DFT results

We ran rVV10 on Ga7AlS8 (P3m1) (+0.5% uniaxial strain along [11-20]) (remark: without LO-TO splitting) and found that its maximum zone-center phonon frequency (no LO-TO splitting) is 434 1/cm. We ran GGA-PBEsol on monoclinic Sn<sub>3</sub>AgLa<sub>2</sub> (Cm) (remark: without LO-TO splitting) and found that its maximum zone-center phonon frequency (no LO-TO splitting) is 171 1/cm. In the lab, MoSe2 (bilayer, P63/mmc) shows a highest zone-centre phonon of 354 cm⁻¹ (few layers, 2 layers, 4 K, near-resonant Raman). When 3R-molybdenum(IV) selenide (R3m) (-1% axial strain in the [11-20] direction) is calculated with r²SCAN+D3(BJ) (remark: without LO-TO splitting), the maximum zone-center phonon frequency (no LO-TO splitting) is 355 1/cm. We ran rVV10 on monoclinic PdTeO<sub>3</sub> (P2<sub>1</sub>/m) (ε<sub>biax</sub> = -0.5% in the (001) plane) (remark: without LO-TO splitting) and found that its maximum zone-center phonon frequency (no LO-TO splitting) is 616 1/cm. We ran HSE on cubic CuPd<sub>2</sub>Zn (Fm-3m) (ε<sub>biax</sub> = +1.6% in the (110) plane) (remark: without LO-TO splitting) and found that its maximum zone-center phonon frequency (no LO-TO splitting) is 208 1/cm. We ran PET-OMat-S (machine-learned potential) on tetragonal Pt<sub>2</sub>FeNb (P4/mmm) (remark: without LO-TO splitting) and found that its maximum zone-center phonon frequency (no LO-TO splitting) is 199 1/cm. When tetragonal Cd<sub>4</sub>SbAsBr<sub>2</sub> (I-4) is calculated with PET-OMat-S (machine-learned potential) (remark: without LO-TO splitting), the maximum zone-center phonon frequency (no LO-TO splitting) is 219 1/cm. We ran r²SCAN on high-temperature tetragonal niobyl phosphate (remark: without LO-TO splitting) and found that its maximum zone-center phonon frequency (no LO-TO splitting) is 1177 1/cm. We ran r²SCAN on orthorhombic Cu<sub>3</sub>CdRh<sub>2</sub> (Cmmm) (at the lattice parameters of Rh<sub>2</sub>CdZn<sub>3</sub>) (remark: without LO-TO splitting) and found that its maximum zone-center phonon frequency (no LO-TO splitting) is 203 1/cm. We ran GGA-PBEsol on trigonal OsLiF<sub>6</sub> (P312) (remark: without LO-TO splitting) and found that its maximum zone-center phonon frequency (no LO-TO splitting) is 668 1/cm. When Mg2SeTe (R-3m) (+1% uniaxial strain along [1-100], other dimensions held) is calculated with r²SCAN (remark: without LO-TO splitting), the maximum zone-center phonon frequency (no LO-TO splitting) is 304 1/cm. When FrScS2 (P63/mmc) (on the lattice of FrScSe2) is calculated with SG4 (remark: without LO-TO splitting), the maximum zone-center phonon frequency (no LO-TO splitting) is 315 1/cm. When NbPtGa (F-43m) is calculated with PET-OMAD-S (machine-learned potential) (remark: without LO-TO splitting), the maximum zone-center phonon frequency (no LO-TO splitting) is 212 1/cm. When Mg3Zr2 (R-3m) (+3% biaxial strain in the (0001) plane, other dimensions held) is calculated with GGA-PBEsol (remark: without LO-TO splitting), the maximum zone-center phonon frequency (no LO-TO splitting) is 230 1/cm. We ran r²SCAN on wurtzite-derived zinc antimony nitride (remark: without LO-TO splitting) and found that its maximum zone-center phonon frequency (no LO-TO splitting) is 708 1/cm. When NbRuSi (P-6m2) (+1% biaxial strain in the (10-10) plane) is calculated with PET-OMat-S (machine-learned potential) (remark: without LO-TO splitting), the maximum zone-center phonon frequency (no LO-TO splitting) is 358 1/cm.